* rock-salt LaS in Fm-3m: r²SCAN EPC constant λ 0.41, Σλ_ν/λ for the three lowest phonon branches (ν = 1–3) 78 %, critical temperature for superconductivity 0.34 K, superconducting Tc from anisotropic theory 0.38 K, critical temperature Tc estimated with McMillan's equation 0.38 K, Tc^AD 0.39 K [measured: superconducting temperature 0.8 K]